First-principles data

DD-PBE0 predicts that La2HfZrO7 (space group Cm) (at 5 GPa) has a theoretical smallest direct gap of 4.856 eV.
HISS gives rhombohedral S (space group R-3) (at 2 GPa) a theoretical smallest direct gap of 3.610 eV.
MGGAC gives cubic spinel CdIn₂O₄ (-1% uniaxial strain along [001]) a theoretical smallest direct gap of 1.951 eV.
DFT-HSE06 predicts that Bi₂O₂ClI (space group P4mm, tetragonal) has a theoretical smallest direct gap of 2.848 eV.
B1WC predicts that wurtzite CdSe (space group P6₃mc, hexagonal) (-1% biaxial strain in the (10-10) plane) has a theoretical smallest direct gap of 1.453 eV. Measurements on unstrained CdSe (P63mc) find a band gap of 1.7 eV (300 K).
DFT-HSE06 predicts that GeSiO₄ (space group Cmmm, orthorhombic) (+1.5% shear strain between [001] and [100]) has a theoretical smallest direct gap of 5.258 eV.
r2SCAN+D3(BJ)-ATM predicts that Cd₃In₂O₆ (space group R3m, rhombohedral) (on the lattice of Mg3In2O6) has a theoretical smallest direct gap of 0.591 eV.
DFT-HSE06 gives wurtzite ZnO (space group P63mc) (-2.4% biaxial strain in the (10-10) plane) a theoretical smallest direct gap of 2.518 eV, an energy relative to the unstrained cell of 8.432 meV/atom and a mean in-plane stress, positive in tension of -4.682 GPa. Measurements on unstrained ZnO (P63mc) find a band gap of 3.24 eV (powder, diffuse reflectance).
DFT-HSE06 gives BeCu₂SiS₄ (space group I4̄2m, tetragonal) a theoretical smallest direct gap of 2.937 eV.
TASK predicts that In₃GaN₄ (space group I4̄2m, tetragonal) (+2% biaxial strain in the (001) plane) has a theoretical smallest direct gap of 0.641 eV.
r2SCANh gives CsAgO₂ (space group C2/c, monoclinic) a theoretical smallest direct gap of 2.642 eV.
DFT-HSE06 gives Mg2Hg2Se3Te (space group R3m) (-1% biaxial strain in the (11-20) plane) a theoretical smallest direct gap of 0.798 eV, an energy relative to the unstrained cell of 1.371 meV/atom and a mean in-plane stress, positive in tension of -0.741 GPa.
HSE03 predicts that Sc₃AsS₂Se₄ (space group Cm, monoclinic) (+2.25% uniaxial strain along [010]) has a theoretical smallest direct gap of 1.491 eV.
sX-LDA predicts that wurtzite InAs (space group P6₃mc, hexagonal) (remark: doubtful: the gap is so narrow that the bands may be crossed or inverted) has a theoretical smallest direct gap of 0.115 eV. Experimentally, InAs (wurtzite, P63mc) has a band gap of 0.44 eV (nanostructure, 300 K, polarized photocurrent spectroscopy).
GFN1-xTB (tight binding) gives 3R-WS₂ (space group R3m, rhombohedral) (at 6 GPa) a theoretical smallest direct gap of 1.945 eV. As measured, WS2 (3R, R3m) at ambient pressure has a smallest direct gap of 2.06 eV (77 K, A exciton transition energy, exciton binding not added).
BLYP gives Sn2CN4 (space group Aea2) (+2.4% uniaxial strain along [001], other dimensions held) a theoretical smallest direct gap of 1.243 eV.
DFT-HSE06 predicts that InNbO₄ (space group F4̄3m, cubic) has a theoretical smallest direct gap of 6.007 eV.
DD-RSH-CAM gives Cs2AuAs (space group Cmcm) (+1.5% biaxial strain in the (001) plane) a theoretical smallest direct gap of 1.946 eV.
AM05 predicts that Cd₂Zn₂SeTe₃ (space group Cm, monoclinic) has a theoretical smallest direct gap of 0.676 eV.
vdW-DF2 gives Mg₃ZnO₄ (space group Pmmm, orthorhombic) (+2.4% biaxial strain in the (001) plane) a theoretical smallest direct gap of 2.867 eV.
TPSS gives ZrP₂O₆F₂ (space group P3̄m1, trigonal) (+3% biaxial strain in the (0001) plane, other dimensions held) a theoretical smallest direct gap of 4.071 eV.
DD-RSH-CAM predicts that NaHSe (space group P2₁/m, monoclinic) has a theoretical smallest direct gap of 4.467 eV.
DD-r2SCANH+SOC predicts that Bi₂Sb₄O₈S (space group P1̄, triclinic) has a theoretical smallest direct gap of 3.408 eV.
SCAN0 gives Ga2Ge2O7 (space group C2/m) (on the lattice of Sc2Ge2O7) a theoretical smallest direct gap of 4.543 eV.
DFT-HSE06 predicts that ZrHfGeS₆ (space group P3m1, trigonal) has a theoretical smallest direct gap of 1.999 eV.
DD-r2SCANH predicts that HgCl₂ (space group P3m1, trigonal) (on the lattice of HgBr2) has a theoretical smallest direct gap of 4.551 eV. When unstrained HgCl2 (Pnma) is measured, the band gap is 4.4 eV.
DFT-r2SCAN predicts that LaSF (space group R3̄m, rhombohedral) has a theoretical smallest direct gap of 3.497 eV. When LaSF (P4/nmm) is measured, the optical gap is 2.8 eV (at an unstated temperature).
DFT-HSE06 gives β-Ga₂Se₃ (+4.5% biaxial strain in the (010) plane) a theoretical smallest direct gap of 1.873 eV. Measurements on unstrained Ga2Se3 (β, Cc) find a band gap of 1.98 eV (300 K, electrical).
evGW0@r2SCAN gives Ag₂In₂SeS₃ (space group C2, monoclinic) (+1.5% biaxial strain in the (001) plane) a theoretical smallest direct gap of 1.153 eV.
DFT-r2SCAN gives MgV₂O₆ (space group Amm2, orthorhombic) a theoretical smallest direct gap of 2.381 eV.
GW (G0W0@r2SCAN) predicts that In₄GaP₄Sb (space group Imm2, orthorhombic) (at 1.5 GPa) has a theoretical smallest direct gap of 0.938 eV.
r2SCAN-L predicts that Ca₂V₂O₇ (space group C2/m, monoclinic) has a theoretical smallest direct gap of 3.423 eV. When Ca2V2O7 (P-1) is measured, the band gap is 2.67 eV (powder, UV-visible absorption edge).